With DFT-PBE, we obtain for the (11-20) surface of CuPt-ordered InGaP2 (space group R3m) (8.1 Å film) a calculated bandgap of 1.41 eV. As measured, bulk Ga0.5In0.5P (CuPt-ordered, R3m) has a band gap of 1.85 eV (298 K, ordered alloy, smallest gap observed).

With DFT (LDA), we obtain for Ti$_4$S$_4$TeSe$_3$ (space group P3m1) (remark: doubtful: it includes the strain energy of another functional's geometry) a mixing enthalpy with respect to P3m1 TiSSe and P3m1 TiSTe of 0.893 meV per atom.

Calculations on a neutral Y interstitial in Ge2Y2Te5 (space group P-3m1) (36-atom cell) with rev-vdW-DF2 (remark: doubtful) yield a total spin moment per cell of 0.130 μ_B and a largest on-site spin moment of 0.023 μ_B.

With DFT (LDA), we obtain for FeB$_4$ (space group Pnnm) a ΔE$_f$ of -0.22 eV per atom.

Calculations on a (11-20)-oriented ScInO$_3$ surface (space group R3c) (8.2 Å thick layer) with DFT-PBE yield an average nearest-neighbor distance of 2.058 Å, an extent of the slab's atomic coordinates along the surface normal of 7.404 Å and a minimum distance between any two atoms of 1.915 Å.

With DFT-PBEsol, we obtain for the (010) surface of SnGeSi4 (space group Cm) (4.0 Å film, hydrogen-capped) a calculated minimum vertical band gap of 1.951 eV.

Calculations on a (311)-oriented face-centered cubic In surface (9.7 Å thick layer) with DFT-PBE (remark: doubtful: it includes the strain energy of another functional's geometry) yield a surface energy σ of 0.28 J/m2. Experiment gives In (I4/mmm) a mean surface energy of 0.674 J/m² (high temperature, near melting point).

Calculations on the (10-11) surface of SrCd2As2 (space group P-3m1) (3.4 Å film) with HSE06@PBE yield an E$_{vac}$ − E$_{CBM}$ of 2.86 eV.

Calculations on Si substituting for Al in TaAlB4 (space group Pmmm) (1 in 4) with DFT-PBE yield a mean density of states in a window of roughly ±0.4 eV centred on E$_F$ of 0.200 states/eV per atom.

Calculations on a thin film exposing the (001) face of Sn$_4$Au (approximately 10 Å thick, with Sb on the outermost Sn sites) with DFT-PBE yield a mean density of states in a window of roughly ±0.2 eV centred on E$_F$ of 0.366 states/eV per atom.

Calculations on a (11-20)-oriented LuKS$_2$ surface (space group R-3m) (8.0 Å thick layer) with DFT-PBEsol yield an E$_{vac}$ − E$_{CBM}$ of 2.06 eV.

With DFT-PBE, we obtain for InNi$_2$ZrAl (space group Cmmm) (remark: doubtful: the average over energy may be far from the value at the Fermi level itself, and can even change the other way) a mean density of states in a window of roughly ±0.4 eV centred on E$_F$ of 0.616 states/eV per atom.

With SevenNet-l3i5+D3(BJ) (machine-learned potential), we obtain for SiO$_2$ (space group P6$_4$22) a ΔE$_f$ of -2.81 eV per atom. Measurements on SiO2 (phase not stated) find a formation enthalpy of -910.7 kJ/mol (298 K).

Calculations on Mg2SnZnO4 (space group Cmmm) with DFT-r2SCAN (remark: doubtful: the gap is so narrow that the bands may be inverted) yield an electron band mass of 0.41 m_0.

Calculations on a sheet of Bi2OS2 (space group P4/nmm) (2 layers) with HSEsol yield a calculated minimum vertical band gap of 0.905 eV. In experiments on bulk Bi2OS2 (tetragonal layered, CeOBiS2 type, P4/nmm), the band gap is 0.99 eV (powder, diffuse reflectance).

With DFT-PBEsol, we obtain for N-site C (CN) (next to 2 Ga, 2 Sc and 2 Y) in GaYSc$_2$N$_4$ (space group Pmmm) (1 out of 16) a lattice parameter along the a axis of 3.186 Å, a unit cell dimension b of 4.670 Å, a unit cell dimension c of 6.280 Å, an average nearest-neighbor distance at the 6-coordinate dopant site of 2.283 Å and a volumetric strain based on volume per atom of 0.687 %.

Calculations on a (110)-oriented Heusler SnMnNi$_2$ surface (space group Fm-3m) (8.6 Å thick layer) with DFT-PBE yield an average nearest-neighbor distance of 2.543 Å, an extent of the slab's atomic coordinates along the surface normal of 7.036 Å and a minimum distance between any two atoms of 2.491 Å.

Calculations on a neutral Al antisite on the Co site (AlCo) in Al$_4$CoLa (space group Pmma) (24 atoms/cell) with RPBE yield a mean density of states in a window of roughly ±0.4 eV centred on E$_F$ of 0.443 states/eV per atom.

With DFT (LDA), we obtain for a thin film exposing the (001) face of CaGe (approximately 8 Å thick, with Gd on the outermost Ca sites) (remark: doubtful) a mean density of states in a window of roughly ±0.2 eV centred on E$_F$ of 0.818 states/eV per atom and a near-E$_F$ spin polarization of -46.68 %.

Calculations on a neutral B interstitial defect ($\mathrm{B_{i}}$) in fcc NiH (in the hydrogen-rich limit, using a cell of 32 atoms) with DFT-PBEsol yield a ΔE$_f$ of 1.08 eV.

With DFT-PBE, we obtain for a neutral Ga vacancy defect (VGa) in Ga$_4$Mn (space group Im-3m) (30 atoms/cell) a mean density of states in a window of roughly ±0.4 eV centred on E$_F$ of 0.298 states/eV per atom, a total spin moment per cell of 0.000 μ_B and a largest on-site spin moment of 1.025 μ_B.

With DFT-r2SCAN, we obtain for wurtzite ZnS a lattice parameter along the a axis of 3.806 Å and a unit cell dimension c of 6.245 Å. Measurements on ZnS (P63mc) find a = 3.84, c = 6.28 Å (wurtzite).

With r2SCAN+D3(BJ)-ATM, we obtain for a (11-20)-oriented AlGa$_2$P$_2$As surface (space group P3m1) (5.9 Å thick layer) an E$_{vac}$ − E$_{VBM}$ of 5.64 eV.

Calculations on Cd3MgZn2S4Se2 (space group P3m1) with r2SCAN+D4 yield a calculated widest band gap in the vicinity of the Fermi level of 1.770 eV and a calculated highest occupied to lowest unoccupied eigenvalue gap of 1.770 eV.

With DFT-PBEsol, we obtain for In$_4$Ca$_4$SbAs$_3$ (space group R3m) a lattice parameter along the a axis of 8.367 Å and a unit cell dimension c of 16.40 Å.

With DFT-PBE, we obtain for a (11-20)-oriented NbTiCN surface (space group R3m) (7.7 Å thick layer) a work function φ of 3.56 eV.

With PET-OMat-S (machine-learned potential), we obtain for CrMoCN (space group P3m1) (remark: without LO-TO splitting) a maximum zone-center phonon frequency (no LO-TO splitting) of 632 cm^-1.

With r2SCAN+D4, we obtain for a two-dimensional crystal of GaInS$_2$ (space group R3m) (2-layer-thick film) (remark: doubtful) an E$_{vac}$ − E$_{VBM}$ of 6.60 eV.

Calculations on Ge substituting for Si (6-fold site) in NbReSi (space group P-62m) (16.7% Ge) with DFT (LDA) yield a mean density of states in a window of roughly ±0.4 eV centred on E$_F$ of 0.620 states/eV per atom.

With PBE+D3, we obtain for a thin film exposing the (110) face of GaAs (approximately 10 Å thick, with Sb on the outermost As sites) an E$_{vac}$ − E$_{CBM}$ of 4.10 eV.

Calculations on a (0001) film of Cu2Al3 (about 10 Å thick) with DFT-PBE yield a mean density of states in a window of roughly ±0.2 eV centred on E$_F$ of 0.374 states/eV per atom.

Calculations on InTe (space group P-6m2) with HSE06@PBE yield a calculated bandgap of 0.71 eV. Experiment gives InTe (I4/mcm) a band gap of 0.22 eV (polycrystal, optical absorption).